When a Zr dopant on a Ba site in BaN$_2$ (barium pernitride) (C2/c) (Zr doping level: 12.5%) is calculated with DFT-r2SCAN, the unit cell dimension a is 7.066 Å, the unit cell dimension b is 4.426 Å, the c-axis lattice parameter is 7.028 Å, the doped-site bond distance d$_{avg}$, averaged over the 10 nearest neighbours is 2.722 Å and the relative variation of the volume per atom is -3.672 %.

We ran PBE+D3(BJ) on Sb$_2$S$_3$ (antimony trisulfide) (R-3m) and found that its unit cell dimension a is 3.876 Å, its c-axis lattice parameter is 27.11 Å, its theoretical density is 4.797 g cm⁻³, its average distance from each atom to its closest neighbor is 2.703 Å and its mean interlayer d-spacing is 9.038 Å. Experimentally, Sb2S3 (stibnite, Pnma) has a density of 4.63 g/cm³ (calculated from X-ray cell).

When Pd$_6$GeSi$_2$ (P31m) is calculated with DFT-PBEsol, the unit cell dimension a is 6.524 Å and the c-axis lattice parameter is 3.471 Å.

We ran rev-vdW-DF2 on Fe2PCl (P4mm) and found that its unit cell dimension a is 3.438 Å, its c-axis lattice parameter is 5.664 Å, its theoretical density is 4.417 g cm⁻³, its average distance from each atom to its closest neighbor is 2.313 Å and its mean interlayer d-spacing is 5.664 Å.

We ran DFT-PBEsol on BiSbSeTe$_2$ (P1) and found that its unit cell dimension a is 4.245 Å, its unit cell dimension b is 7.329 Å and its c-axis lattice parameter is 10.20 Å.

When Ti4CN3 (P-3m1) is calculated with DFT-PBEsol, the unit cell dimension a is 2.963 Å and the c-axis lattice parameter is 10.10 Å.

When HfSiO$_4$ (hafnium silicate) (Ima2) is calculated with DFT-PBE, the unit cell dimension a is 5.587 Å, the unit cell dimension b is 10.07 Å, the c-axis lattice parameter is 10.86 Å, the theoretical density is 2.942 g cm⁻³, the average distance from each atom to its closest neighbor is 1.729 Å and the average nearest-neighbor distance around Si (CN = 4) is 1.641 Å. When HfSiO4 (hafnon, I41/amd) is measured, the density is 6.97 g/cm³ (calculated from X-ray cell, synthetic).

When SrAl$_2$Si$_2$ (P-3m1) is calculated with DFT-PBE, the unit cell dimension a is 4.209 Å and the c-axis lattice parameter is 7.446 Å. When it is measured, a = 4.19, c = 7.429 Å (trigonal CaAl2Si2-type, powder XRD).

When CdZn$_5$S$_3$Se$_3$ (P3m1) is calculated with DFT-r2SCAN, the unit cell dimension a is 3.949 Å and the c-axis lattice parameter is 19.58 Å.

When a Sb dopant on a Bi site (6-fold site) in laitakarite (Bi$_4$Se$_3$) (R-3m) (sublattice concentration 1/16) is calculated with PBE+D3(BJ), the unit cell dimension a is 4.272 Å, the c-axis lattice parameter is 39.35 Å, the doped-site bond distance d$_{avg}$, averaged over the 6 nearest neighbours is 2.935 Å and the relative variation of the volume per atom is -0.592 %.

When YIn3N4 (Pmmm) is calculated with DFT-PBEsol, the unit cell dimension a is 3.337 Å, the unit cell dimension b is 4.751 Å and the c-axis lattice parameter is 6.574 Å.

We ran DFT-r2SCAN on ordered Ge$_{0.25}$Si$_{0.75}$ (Pmma) and found that its unit cell dimension a is 3.884 Å, its unit cell dimension b is 3.884 Å, its c-axis lattice parameter is 10.97 Å, its theoretical density is 3.148 g cm⁻³, its average distance from each atom to its closest neighbor is 2.368 Å and its shortest distance between non-H atoms is 2.357 Å.

We ran DFT-PBE on an In dopant on a Si site in ordered MgGe$_{0.5}$Si$_{0.5}$O$_3$ (R3) (sublattice concentration 1/4) and found that its unit cell dimension a is 4.981 Å, its c-axis lattice parameter is 13.92 Å, its doped-site bond distance d$_{avg}$, averaged over the 6 nearest neighbours is 2.133 Å and its relative variation of the volume per atom is 4.410 %.

We ran DFT-PBE on AgCrTe2 (R3m) and found that its unit cell dimension a is 4.110 Å and its c-axis lattice parameter is 21.73 Å.

We ran DFT-PBEsol on BaLaAlO$_4$ (I4mm) and found that its unit cell dimension a is 3.831 Å and its c-axis lattice parameter is 12.71 Å.

When Ga substituting for Si (next to 3 Nb, 5 Si and 2 W) in NbW2MoSi8 (Cmmm) (3.12% Ga) is calculated with DFT-r2SCAN, the unit cell dimension a is 4.566 Å, the unit cell dimension b is 7.914 Å, the c-axis lattice parameter is 9.130 Å, the doped-site bond distance d$_{avg}$, averaged over the 10 nearest neighbours is 2.663 Å and the relative variation of the volume per atom is 0.461 %.